Simulation summary

SrCu₂SiS₃Se (P1) (+0.8% equibiaxial strain in (001)) was studied in DFT-PBEsol, where its mean atomic volume equals 20.7 Å3/atom.
Within DFT-PBEsol, VMo₂AlN₄ (P3m1) is found to have an average DOS within approximately ±0.2 eV of the Fermi level of 0.495 states/eV per atom, an elastic constant C11 of 301.4 GPa, an elastic constant C12 of 285.7 GPa, an elastic constant C13 of 166.8 GPa, an elastic constant C33 of 390.9 GPa and an elastic constant C44 of 48.29 GPa.
MgCd2S3 (Immm) was studied in DFT-PBEsol, where its Θ_D (elastic) equals 357.5 K.
YSi₂NbO₈ (I-4m2) was studied in DFT (r2SCAN), where its theoretical band-gap energy equals 3.09 eV.
Within hybrid DFT (HSE06), MgZnO2 (R-3m) (+5.4% shear strain between [0001] and [11-20]) is found to have a theoretical smallest valence-to-conduction band gap at the same k-point of 4.749 eV. Experimentally, MgZnO2 (alloy, P63mc) has a band gap of 4.5 eV (film).
MgTaCo₂ (P4/mmm) (+1.6% biaxial (001) strain at constant perpendicular cell length) was studied in PET-OMat-S (machine-learned potential), where its lowest zone-centre optic mode frequency (negative when imaginary) equals 137.5 cm^-1.
Within DFT (r2SCAN), NbMoSi₄C₆ (Pmm2) is found to have a lowest zone-centre optic mode frequency (negative when imaginary) of 68.40 cm^-1.
YAuSe₂ (C2/m) was studied in G0W0+BSE, where its refractive index at λ = 589 nm from the Bethe–Salpeter equation equals 2.874.
Within DFT-PBEsol, R-Nb2O5 (C2/m) (-1% uniaxial strain along [001]) is found to have a ΔE vs. the undeformed cell of 1.021 meV atom⁻¹ and a stress along the uniaxial loading direction (positive for tension) of -2.439 GPa.
Within GW (G0W0 from r²SCAN), Pb₆CdSe₇ (I4/mmm) (-0.5% equibiaxial strain in (110)) (remark: doubtful: the step to a band edge, which was taken from another method's bands, may not hold here) is found to have a theoretical band-gap energy of 0.90 eV.
ZnN6 (C2) was studied in MGGAC, where its directional harmonic mean hole mass ⟨1/m_h*⟩⁻¹ equals 1.767 m_e.
magnesium bromide (MgBr₂) (R-3m) was studied in HSE06+D3 (remark: without LO-TO splitting), where its top zone-centre optical mode equals 305 cm^-1.
W₂CoIr₃ (R-3m) was studied in hybrid DFT (HSE06) (remark: not the ground state; without LO-TO splitting), where its top zone-centre optical mode equals 398 cm^-1.
Within DFT (r2SCAN), barium tritelluride (BaTe₃) (Cmcm) is found to have a bulk modulus B of 16 GPa.
Within DFT (LDA), MgAg₂TiSe₄ (I-4) is found to have a heat of formation of -0.64 eV/atom.
Cd₂Hg₃Te₅ (R3m) (-3% biaxial (0001) strain at constant perpendicular cell length) was studied in DFT (r2SCAN), where its ΔE vs. the undeformed cell equals 20.00 meV atom⁻¹ and its average in-plane normal stress (+ tensile, − compressive) equals -3.217 GPa.
Within DFT-PBEsol, Ta₂AlC (R3m) (remark: without LO-TO splitting) is found to have a top zone-centre optical mode of 679 cm^-1.
MnHgCl₂ (C2/m) (+1.6% equibiaxial strain in (010)) was studied in hybrid DFT (HSE06) (remark: doubtful: it relaxed to a cell whose proportions differ from the given one's by over 8%), where its theoretical band-gap energy equals 2.66 eV.
wurtzite BeTe (P63mc) (+0.75% biaxial strain in the (11-20) plane) was studied in vdW-DF3-opt1, where its theoretical smallest valence-to-conduction band gap at the same k-point equals 2.777 eV. Experimentally, unstrained BeTe (F-43m) has a smallest direct gap of 4.2 eV.
Within HSEsol, B2 NiAl (Pm-3m) is found to have a theoretical band-gap energy of 0.00 eV. In experiments on NiAl (Pm-3m), the band gap is 0 eV (CsCl structure, metallic, no gap).
RuIn₃ (P4₂/mnm) was studied in PET-OMat-S (machine-learned potential), where its lowest zone-centre optic mode frequency (negative when imaginary) equals 48.13 cm^-1.
Within DFT (LDA), MgAs₂ (I4₁22) is found to have a heat of formation of -0.31 eV/atom.
Within r²SCAN+rVV10, Y2Cl2I3Br (P1) (remark: doubtful) is found to have an average electron effective mass of 1.37 m_e.
Within LAK, SrSbBiO6 (P312) is found to have a directional harmonic mean hole mass ⟨1/m_h*⟩⁻¹ of 3.786 m_e.
Within DFT (r2SCAN), Li2InAlSeS3 (P1) is found to have an ε_∞ (isotropic average) of 4.500 and a zero-frequency electronic refractive index (directional average) of 2.121.
Within vdW-DF-cx, Ti₃Ni₂Ga (P4/mmm) (using the Sc₃Ni₂Ga cell parameters) is found to have a magnetic moment of 0.28 μB/atom.
V3N (P6322) (on the lattice of Co3N) was studied in DFT (r2SCAN) (remark: without LO-TO splitting), where its top zone-centre optical mode equals 850 cm^-1.
Within HISS, NiCr₂SnO₆ (R3) (remark: doubtful) is found to have an average electron effective mass of 1.64 m_e.
Within DFT (r2SCAN), In₂Ga₂As₃Sb (P3m1) (-0.8% strain applied along the [1-100] axis) (remark: without LO-TO splitting) is found to have a top zone-centre optical mode of 251 cm^-1.
NiAl₂ (I4/mcm) was studied in HISS, where its theoretical band-gap energy equals 0.00 eV.
Within LAK, CdZr2N (R-3m) (remark: doubtful: it includes the strain energy of another functional's geometry) is found to have a heat of formation of -0.98 eV/atom.
Within PET-OMat-S+D3(BJ) (machine-learned potential), Ga5AlAs6 (P31m) is found to have a heat of formation of -0.30 eV/atom.